tetragonal AlBN<sub>2</sub> [P-4m2], +2% (110) biaxial strain | PBEsol | volume 8.2 Å³ per atom
hexagonal Co<sub>6</sub>HfGe<sub>4</sub>Si<sub>2</sub> [P-6m2] | r2SCAN | density of states within about 0.4 eV of the Fermi level 0.546 states/eV per atom
orthorhombic CeNO<sub>4</sub> [Cmcm], -1.5% strain applied along the [100] axis | PBE | lattice constant a 5.206 Å | lattice constant b 9.215 Å | lattice constant c 8.443 Å | density 3.577 g/cm³ | mean distance to the nearest neighbour 1.567 Å | shortest distance from N to its first shell of neighbours 1.294 Å
2H-tungsten ditelluride, -3% (0001) biaxial strain | PBE0 | computed band gap 1.74 eV; vs experiment: WTe2 (6-layer polytype, Pmn21): band gap 0.03 eV (film, doped, 2 layers, 10 K, ARPES)